First-principles data

LaBiFe2O6 [No. 155], (0001) biaxial strain, ε = -1.6% / PBEsol (remark: doubtful) / energy relative to the unstrained cell: 5.401 meV/atom
rocksalt ScN, (001) biaxial strain, ε = -1% / PBE / volume: 11.3 Å³ per atom; vs observed: unstrained ScN (Fm-3m): volume = 11.39 Å³/atom (diffraction)
ScNbC2 [No. 166], (0001) biaxial strain, ε = +1% / vdW-DF-C09 / density of states at the Fermi level: 0.160 states/eV per atom / mean Fermi velocity: 5.263 10⁵ m/s
L10 NiPt [P4/mmm] / revPBE / magnetic moment: 0.57 μB per atom; vs observed: NiPt (disordered, Fm-3m): saturation moment per atom = 0.25 μB (disordered, vibrating sample magnetometer)
CdNi2SiO6 [No. 164] / PET-OMat-S (machine-learned potential) (remark: doubtful: it relaxed to a cell whose proportions differ from the given one's by over 8%) / volume: 11.2 Å³ per atom
Sr4CoNbO8 [No. 65] / r2SCAN / largest spin moment on one atom: 0.000 μB
ordered NiGe0.25Si0.75 [No. 6] / PET-OMat-S (machine-learned potential) / volume: 12.5 Å³ per atom
KCl / LDA (remark: without LO-TO splitting) / highest zone-center phonon: 162 cm⁻¹; vs observed: highest zone-centre phonon = 145.4 cm⁻¹
MoReS2Te2 [P3m1], -1.6% uniaxial strain along [0001] / PBE+D3(BJ) / mean transverse strain: 0.236 %
AuIn8Sb [No. 21] / PET-OMat-S (machine-learned potential) / lowest optical phonon at the zone centre (negative if imaginary): 15.10 cm⁻¹
RhPtAl2 [P4/mmm], -0.75% biaxial strain in the (001) plane / r2SCAN / density of states within about 0.2 eV of the Fermi level: 0.403 states/eV per atom / mean Fermi velocity: 5.851 10⁵ m/s / energy relative to the unstrained cell: 1.776 meV/atom / mean in-plane stress, positive in tension: -2.898 GPa
magnetite (Fe3O4), (001) biaxial strain, ε = +1.6% / r2SCAN / magnetic moment: 0.57 μB per atom; vs observed: unstrained Fe3O4 (magnetite, Fd-3m): saturation moment per atom = 0.586 μB (0 K)